r²SCAN gives LaAu [Cmcm] a density of states within about 0.2 eV of the Fermi level of 0.673 states/eV per atom and a mean Fermi velocity of 4.758 10⁵ m/s.

PBE gives SrAgOF [P4/nmm] (at 8 GPa) a change in volume of -8.769 %.

As measured, unstrained Mn3Sn (P63/mmc) has a band gap of 0 eV (a metal, no gap). PBE gives Mn3Sn [I4/mmm, #139] (+3.6% isotropic strain within the (001) plane) a computed band gap of 0.00 eV.

GLLB-SC gives beta-quartz GeO2 (remark: doubtful) a hole mass (harmonic mean over directions) of 4.572 m_e.

GFN1-xTB (tight binding) predicts that ZrSi4C5 [R3m, #160] has a volume of 12.4 Å³/atom.

r²SCAN gives Hg3NiF8 [Cmcm] a net magnetic moment of 0.00 μB/atom.

WC gives a sheet of Sb2SeTe2 (remark: doubtful) an ionization energy of 4.97 eV.

PBEsol predicts that MgCu3O4 [P3m1, #156] has a volume of 11.3 Å³/atom.

In experiments on MnAl2O4 (Fd-3m), the formation enthalpy is -501.4 kcal/mol (spinel, 298 K). PBE+U predicts that galaxite (MnAl2O4) has a formation energy of -3.05 eV/atom.

PBE gives HgZn5S3Se3 [P3m1, #156] a hole mass (harmonic mean over directions) of 0.304 m_e.

PBEsol predicts that a freestanding sheet of TiSnSe4 has a mean distance to the nearest neighbour of 2.583 Å, a height between the outermost atoms of 3.147 Å, a lattice constant a of 3.579 Å, a lattice constant b of 6.539 Å and a mean distance from the Ti site to its 6 nearest neighbours of 2.562 Å.

PBE gives β-B2HfO5 a volume of 8.7 Å³/atom.

LDA predicts that rutile HfO2 (+1.2% isotropic strain within the (001) plane) has an energy relative to the unstrained cell of 4.154 meV/atom and a mean in-plane stress, positive in tension of 4.691 GPa.

SevenNet-0 (machine-learned potential) gives HfZrGeSnO8 [I-4, #82] a lowest optical phonon at the zone centre (negative if imaginary) of 49.65 cm⁻¹.

When YOCl (P4/nmm) is measured, the volume is 16.75 Å³/atom (diffraction). PBEsol gives tetragonal YOCl [P4/nmm, #129] a volume of 16.4 Å³/atom.

HSE06@PBE predicts that SnGe5N8 [R-3m, #166] (+2% [1-100] uniaxial strain) has a computed smallest direct gap of 2.010 eV.

PBEsol predicts that Na2VNO6 [R32] has a volume of 13.7 Å³/atom.

PBE gives Ni2In5 [I4/mmm, #139] (pressurized to 8 GPa) a lattice constant a of 3.102 Å, a lattice constant c of 26.89 Å, a density of 8.874 g/cm³, a mean distance to the nearest neighbour of 2.805 Å and a mean distance from the Ni site to its 13 nearest neighbours of 2.844 Å.

PBE+U gives NaMnP3O9 [P-6c2, #188] a largest spin moment on one atom of 4.670 μB.

HSEsol gives a sheet of Hf2SSe2Te (remark: doubtful: the step to a band edge, which was taken from another method's bands, may not hold here) an electron affinity of 4.96 eV.

PBE gives a freestanding sheet of SrZrTe6 (+2.4% in-plane biaxial strain) a density of states within about 0.2 eV of the Fermi level of 0.476 states/eV per atom, an energy relative to the unstrained cell of 14.35 meV/atom and a mean in-plane stress, positive in tension of 3.572 N/m.

HSE06@PBE gives Se2S [C2] (-3% biaxial strain in the (001) plane, other dimensions held) a computed band gap of 1.42 eV.

HSE06@PBE gives Zn3As2S2Cl8 [C2/m, #12] a computed band gap of 3.54 eV.

rigid-ion Morse (force field) gives MgSiO3 [Cm, #8] (+1.5% isotropic strain within the (100) plane) an energy relative to the unstrained cell of 2.255 meV/atom and a mean in-plane stress, positive in tension of 2.357 GPa.

LDA predicts that SnCSi2O8 [C2, #5] (pressurized to 4 GPa) has a mean electron effective mass of 0.60 m_e.

MACE-MPA-0 (machine-learned potential) gives Pd2CuSn [Pmm2] a bulk modulus of 122 GPa.

PBE gives Cd5HgS2Se4 [P3m1, #156] (under biaxial strain of +2.4% in the (0001) plane, other dimensions fixed) a computed smallest direct gap of 0.180 eV.

When TiNi (phase not stated) is measured, the formation enthalpy is -66.53 kJ/mol (298 K). PBE predicts that TiNi [P4/nmm, #129] (remark: doubtful: it includes the strain energy of another functional's geometry) has a formation energy of -0.30 eV/atom.

r²SCAN predicts that CaLaAlO4 [I4mm, #107] has a density of 5.304 g/cm³, a mean distance to the nearest neighbour of 2.056 Å, a lattice constant a of 3.703 Å, a lattice constant c of 12.33 Å and a mean distance from the Ca site to its 9 nearest neighbours of 2.561 Å.

PBE predicts that InAlSe3 [P63/mmc, #194] has a shear modulus (Hill average) of 21.76 GPa, a Young's modulus (Hill average) of 58.17 GPa, an elastic constant C11 of 82.57 GPa, an elastic constant C12 of 59.91 GPa, an elastic constant C13 of 33.05 GPa and an elastic constant C33 of 117.2 GPa.

r²SCAN predicts that TiW4Ru5 [P4/mmm, #123] (under biaxial strain of +2.4% in the (001) plane, other dimensions fixed) has a density of states within about 0.2 eV of the Fermi level of 0.866 states/eV per atom, an energy relative to the unstrained cell of 32.86 meV/atom and a mean in-plane stress, positive in tension of 14.43 GPa.

GFN1-xTB (tight binding) gives In3PAs2 [I-4m2, #119] an elastic constant C44 of 21.47 GPa, a Poisson's ratio (Hill average) of 0.366, a Vickers hardness (empirical estimate) of 2.548 GPa, a longitudinal speed of sound in a polycrystal of 3.887 km/s, a transverse speed of sound in a polycrystal of 1.788 km/s and an elastic Debye temperature of 198.6 K.